Computed values

- SrAu2O4 (I41/a): HISS+SOC V/N 14 A^3/atom [measured: volume = 13.88 Å³/atom (diffraction)]
- hexagonal CaHOBr (P6_3mc): DFT-PBEsol V/N 17 A^3/atom